Computed values

## Ag₂InLi (Fm3̄m), on the lattice of LiAg2Ge
DFT-PBEsol results
density of states within about 0.2 eV of the Fermi level: 0.251 states/eV per atom
mean Fermi velocity: 13.25 10⁵ m/s
shear modulus (Hill average): 26.37 GPa
Young's modulus (Hill average): 73.83 GPa
elastic constant C11: 132.0 GPa
elastic constant C12: 118.1 GPa

## AsClCuIn (I2₁2₁2₁), -1% biaxial strain in the (100) plane
DFT-PBEsol results
remark: doubtful
density of states within about 0.2 eV of the Fermi level: 0.017 states/eV per atom

## Cu2Sb (P4/nmm)
DFT-r2SCAN results
density of states within about 0.2 eV of the Fermi level: 0.277 states/eV per atom

## MnP-type NiSi
PW91 results
density of states within about 0.2 eV of the Fermi level: 0.289 states/eV per atom

## ZrNbSi2 (Pmmm), on the lattice of ZrHfSi2
DFT-PBE results
density of states within about 0.2 eV of the Fermi level: 0.633 states/eV per atom
mean Fermi velocity: 4.842 10⁵ m/s

## MoTi (Cmmm), +0.5% biaxial strain in the (001) plane
AM05 results
density of states within about 0.2 eV of the Fermi level: 1.161 states/eV per atom
mean Fermi velocity: 4.560 10⁵ m/s
energy relative to the unstrained cell: 0.209 meV/atom
mean in-plane stress, positive in tension: 1.234 GPa

## Mg (I4/mmm)
WC results
density of states within about 0.2 eV of the Fermi level: 0.431 states/eV per atom
elastic constant C11: 27.66 GPa
elastic constant C12: 40.73 GPa
elastic constant C13: 34.77 GPa
elastic constant C33: 51.56 GPa
elastic constant C44: 35.17 GPa

## Fe₃NiPdPt (P4mm)
DFT-PBEsol results
remark: not the ground state
density of states within about 0.2 eV of the Fermi level: 1.035 states/eV per atom
spin polarisation near the Fermi level: -70.52 %
largest spin moment on one atom: 2.985 μB

## Ti (Fm-3m), +1.5% biaxial strain in the (110) plane
DFT (LDA) results
density of states within about 0.2 eV of the Fermi level: 1.787 states/eV per atom
mean Fermi velocity: 3.336 10⁵ m/s

## CuPt (P4mm), -3% uniaxial strain along [100]
DFT (LDA) results
density of states within about 0.2 eV of the Fermi level: 0.743 states/eV per atom
uniaxial stress, positive in tension: -7.158 GPa

## AsCs₂I₆Li (P4/mmm), +1% biaxial strain in the (001) plane
PBE+D3(BJ) results
density of states within about 0.2 eV of the Fermi level: 0.369 states/eV per atom

## Ag₅PdSn₂ (Pmm2)
DFT-PBE results
density of states within about 0.2 eV of the Fermi level: 0.291 states/eV per atom

## InO₂S₂Sb (Cmmm)
PBEsol+D3(BJ) results
remark: doubtful
density of states within about 0.2 eV of the Fermi level: 0.056 states/eV per atom

## A15 AuTa₃ (Pm3̄n)
DFT-r2SCAN results
density of states within about 0.2 eV of the Fermi level: 1.383 states/eV per atom

## CN₂Nb₃ (P6̄m2), -4.5% biaxial strain in the (0001) plane
DFT-PBE results
density of states within about 0.2 eV of the Fermi level: 0.367 states/eV per atom
energy relative to the unstrained cell: 107.5 meV/atom
mean in-plane stress, positive in tension: -37.00 GPa

## NbO₆Sr₂Zr (P4/mmm)
DFT-PBE results
density of states within about 0.2 eV of the Fermi level: 0.215 states/eV per atom

## NW (P6₃mc), on the lattice of NbN
DFT-r2SCAN results
density of states within about 0.2 eV of the Fermi level: 0.802 states/eV per atom
mean Fermi velocity: 3.054 10⁵ m/s

## MoS₃SeTa (P3m1), +1.6% biaxial strain in the (0001) plane
LDA (VWN) results
density of states within about 0.2 eV of the Fermi level: 0.428 states/eV per atom

## AlB₂Mn₂ MAB phase, +1% uniaxial strain along [100]
WC results
density of states within about 0.2 eV of the Fermi level: 0.543 states/eV per atom
spin polarisation near the Fermi level: 24.79 %
largest spin moment on one atom: 0.370 μB
measured: unstrained AlB2Mn2 (Cmmm): ordered moment = 0.71 μB (for Mn, at 1.6 K, by neutron diffraction)

## AgSeTe₂ (I4/mmm), -4.5% uniaxial strain along [001], other dimensions held
DFT-r2SCAN results
density of states within about 0.2 eV of the Fermi level: 0.473 states/eV per atom
mean Fermi velocity: 7.618 10⁵ m/s
uniaxial stress, positive in tension: -5.141 GPa

## Cu₅Ni₂ (C2/m), -2% biaxial strain in the (001) plane
DFT-PBE results
density of states within about 0.2 eV of the Fermi level: 0.590 states/eV per atom
energy relative to the unstrained cell: 7.107 meV/atom
mean in-plane stress, positive in tension: -4.885 GPa

## As₂CoMnSb₂ (Pm), at 4 GPa
DFT (LDA) results
density of states within about 0.2 eV of the Fermi level: 0.643 states/eV per atom
spin polarisation near the Fermi level: -47.70 %
largest spin moment on one atom: 0.734 μB

## CoGePd₅Si₂ (Amm2), -1% uniaxial strain along [100]
DFT (LDA) results
density of states within about 0.2 eV of the Fermi level: 0.443 states/eV per atom

## InNiPd₂ (F4̄3m), at 6 GPa
PBE+D2 results
density of states within about 0.2 eV of the Fermi level: 0.516 states/eV per atom
mean Fermi velocity: 5.175 10⁵ m/s

## S₂Ta (R3̄m)
LDA (VWN) results
density of states within about 0.2 eV of the Fermi level: 0.487 states/eV per atom
mean Fermi velocity: 5.327 10⁵ m/s

## CoRhRu₂ (P2/m)
rVV10 results
density of states within about 0.2 eV of the Fermi level: 1.313 states/eV per atom
mean Fermi velocity: 4.089 10⁵ m/s

## Ga₂Ta₃ (P4/mbm), on the lattice of Be2Ta3
DFT-r2SCAN results
density of states within about 0.2 eV of the Fermi level: 0.259 states/eV per atom

## Mo (Fm-3m)
DFT-PBE results
density of states within about 0.2 eV of the Fermi level: 1.288 states/eV per atom
mean Fermi velocity: 5.291 10⁵ m/s
energy relative to the bcc structure: 420.6 meV/atom

## SrCu2O3 (Cmmm)
optB88-vdW results
density of states within about 0.2 eV of the Fermi level: 0.315 states/eV per atom

## Fe3Ge (Pm-3m)
DFT-PBE results
density of states within about 0.2 eV of the Fermi level: 0.702 states/eV per atom
spin polarisation near the Fermi level: -61.59 %
largest spin moment on one atom: 2.154 μB
measured: ordered moment = 2.2 μB (for Fe, magnetization and Mossbauer spectroscopy)

## AlKNb₂O₆ (P4/mmm)
DFT-PBE results
density of states within about 0.2 eV of the Fermi level: 0.203 states/eV per atom

## TaNbN2 (Pmm2), +2% biaxial strain in the (001) plane
DFT-PBEsol results
density of states within about 0.2 eV of the Fermi level: 0.052 states/eV per atom
energy relative to the unstrained cell: 19.86 meV/atom
mean in-plane stress, positive in tension: 14.78 GPa